formula & space group & case & functional & remark & result & observed \\
\hline
I2 Se2 Th1 & P-1, No. 2 & - & r2SCAN+rVV10 & - & average QTAIM charge of Th 2.17 e; average QTAIM charge of Se -0.51 e; average QTAIM charge of I -0.58 e & - \\
Ba1 P2 Sn1 & C2/c, No. 15 & 119Sn Mössbauer spectrum & r2SCAN+rVV10 & - & ⟨δ⟩ relative to CaSnO₃ or SnO₂ 1.54 mm/s & - \\
Ti4SnSb2 & I-42d & - & r²SCAN & - & DOS at E_F with SOC 0.46 per eV per atom & - \\
Ti2CoZn & P4/mmm & - & r²SCAN & - & rigidity modulus 68.0 GPa; Young's modulus 175 GPa; ν 0.29; volumetric mass density 6.36 g/cm^3; B 137 GPa; A_U 0.72 & - \\
Ba2Sr6MnTi7O22 & Cmm2 & - & r2SCAN+U shifted to the HSE06 gap & - & refractive index for 589 nm light polarised parallel to the a-axis 2.39; refractive index along the b axis at 589 nm 2.38; n_c(589 nm) 2.98 & - \\
Ca2 Np1 O6 Rb2 & C2/m, No. 12 & - & r²SCAN & - & E_form -2.86 eV/atom & - \\
La3 Na3 Pa1 S8 & R-3m, No. 166 & - & r2SCAN+rVV10 & - & electron band mass 1.20 m0 & - \\
Mg3 Si2 & P4₃2₁2, No. 96 & - & r²SCAN & - & R at λ = 450 nm 65 %; R at λ = 550 nm 64 %; R at λ = 633 nm 61 %; R at λ = 650 nm 61 % & - \\
C16H12HgN6O4 & P-1 & - & r2SCAN+rVV10 & - & nearest-neighbour bond length d(C–H) 1.08 Å; nearest-neighbour bond length d(O–N) 1.24 Å; nearest-neighbour bond length d(C–N) 1.31 Å; nearest-neighbour bond length d(Hg–N) 2.38 Å & - \\
Pd5 Sb1 Ti6 & Cmmm, No. 65 & - & r²SCAN & - & plasma energy 3.43 eV; root mean square (RMS) electron velocity on the Fermi surface 3.16 ×10⁵ m/s; λ × ρ_0 13.8 ×10⁻¹⁶ Ω m²; ħω_p,min 2.94 eV; highest plasma frequency ω_p in any direction 3.70 eV; electrical resistivity times electron mean free path (ρ·λ) for transport along the best axis 12.1 ×10⁻¹⁶ Ω m² & - \\
C10H8Cl2Cu2N2 & P-1 & - & r2SCAN+rVV10 & - & effective electron mass at 17° to the a direction 6.8 m0; effective electron mass along a direction 12° from [010] 8.8 m0; electron effective mass perpendicular to the ab plane 24 m0 & - \\
Cu1 Eu1 F1 S1 & P4/nmm, No. 129 & - & r²SCAN & - & ratio of bulk modulus to shear modulus 2.06; longitudinal sound velocity 4.33 km/s; v_t 2.35 km/s; Debye sound velocity v_D 2.62 km/s; θ_D 308 K; minimum lattice thermal conductivity 0.78 W/(m·K) & - \\
C2 O6 V1 & C2/c, No. 15 & - & r2SCAN+U & - & spontaneous magnetization 0.10 T & - \\
Bi1 Na4 Sb3 Te8 & R-3m, No. 166 & - & r2SCAN+rVV10 & - & tellurium 5s occupation number per atom 1.8; occupied Te 5s band centre relative to the VBM -10.57 eV; tellurium 5p occupation number per atom 4.6; occupied Te 5p band centre relative to the VBM -1.98 eV & - \\
scheelite-type RbIO₄ & - & - & r2SCAN shifted to the HSE06 gap & - & index of refraction at 589 nm for light polarized perpendicular to the c-axis 1.72; n_c(589 nm) 1.71 & refractive index 1.603 (powder, at 589 nm, in the basal plane, grain immersion in white light), refractive index 1.621 (powder, at 589 nm, along c, grain immersion in white light) \\
Os1 Sb1 Te1 & P2₁/c, No. 14 & - & r²SCAN & - & nearest-neighbour bond length d(Os–Te) 2.61 Å; nearest-neighbour bond length d(Os–Sb) 2.68 Å & - \\
In2 Na2 S6 Si1 & Cc, No. 9 & - & r2SCAN + SOC & - & SOC-induced valence-band spin splitting 7 meV; valence-band spin-splitting coefficient α 0.07 eV Å; conduction-band spin splitting 0.00 meV & - \\
Cr3 Fe1 W2 & R-3m, No. 166 & - & r²SCAN & - & V/N 12.8 Å³/atom & - \\
Ca1 Hf2 P3 & P-3m1, No. 164 & - & r²SCAN & - & modulus of the hafnium nuclear quadrupole coupling e²Qq/h 202 MHz; position of the highest-frequency peak in the hafnium NQR spectrum 43.3 MHz & - \\
Na2CaMnAl2(PO4)2(OH)2F4 & P-1 & - & HSE & - & calculated minimum direct band gap 6.09 eV & - \\
Na1 Sb2 Sn2 & R-3m, No. 166 & - & r2SCAN+rVV10 & - & R at λ = 450 nm 55 %; R at λ = 550 nm 44 %; R at λ = 633 nm 47 %; R at λ = 650 nm 46 % & - \\
Ni2 Sc1 Y1 Zn1 & Imm2, No. 44 & - & r²SCAN & - & elastic constant C44 22.3 GPa; elastic constant C55 35.7 GPa; elastic constant C66 57.5 GPa & - \\
Al1 Co1 Cu1 Nb1 & F-43m, No. 216 & - & r²SCAN & - & real dielectric function ε_1(633 nm) -0.04; imaginary part of the relative permittivity at 633 nm 25 & - \\
B2 Co1 Ni1 Sc1 & I-4m2, No. 119 & - & r²SCAN & - & unscreened Drude plasma energy 5.28 eV; minimum Drude plasma frequency over polarization directions 4.56 eV; lowest plasmon excitation energy 8.48 eV; LSPR quality factor −ε′/ε″ (λ = 633 nm) 0.46; total solar absorptance of an opaque surface 38 %; T_lum (film thickness 10 nm) 27 % & - \\
Li3 Na1 Ni1 O6 Te1 & C2, No. 5 & - & r2SCAN+U shifted to the HSE06 gap & - & direct optical absorption onset E_onset at 1 μm⁻¹ 5.15 eV; calculated onset–gap separation (E_onset − E_gap) 0.82 eV; direct optical absorption onset E_onset at 10 μm⁻¹ 5.54 eV; 589 nm absorption coefficient due to k-conserving transitions 0.00 per μm; theoretical maximum power conversion efficiency of a 0.5 μm thick solar cell from direct absorption 0.0 % & - \\
Ba2 F1 N1 & R-3m, No. 166 & - & HSE & - & calculated band gap 1.91 eV & - \\
La5 Sb1 Si2 & I4/mcm, No. 140 & 121Sb Mössbauer spectrum & r²SCAN & - & Sb isomer shift δ (vs. InSb) 1.41 mm/s; Sb quadrupole interaction eQV_zz -2.18 mm/s; electric field gradient (EFG) V_zz at antimony nuclei 4.97 ×10²¹ V/m²; η_Q(Sb) 0.00 & - \\
S2 Sc4 Sn1 & Cmcm, No. 63 & - & r²SCAN & - & average Bader volume of Sc 13.4 Å3; average Bader volume of Sn 39.4 Å3; average Bader volume of S 25.3 Å3 & - \\
S2 Te1 Tl6 & P31m, No. 157 & - & HSE & - & calculated band gap 1.26 eV & - \\
Ga1 N2 Si1 V4 & P-6m2, No. 187 & - & r²SCAN & - & product of resistivity and electron mean free path along the least favourable axis 39.6 ×10⁻¹⁶ Ω m² & - \\
Nb2NiZn & P4/mmm & - & r²SCAN & metallic, and in good metals electrons carry most of the heat & ratio of bulk modulus to shear modulus 3.31; longitudinal sound velocity 5.33 km/s; v_t 2.47 km/s; Debye sound velocity v_D 2.78 km/s; θ_D 337 K; minimum lattice thermal conductivity 0.94 W/(m·K) & - \\
Bi1 P2 Sr5 & I4/mcm, No. 140 & - & r2SCAN+rVV10 & - & band gap pressure coefficient 60.0 meV/GPa; calculated band gap volume deformation potential -2.18 eV; calculated direct-gap volume deformation potential a_V 0.19 eV; fractional change in magnetic moment per fractional change in volume -0.01; B 36.4 GPa & - \\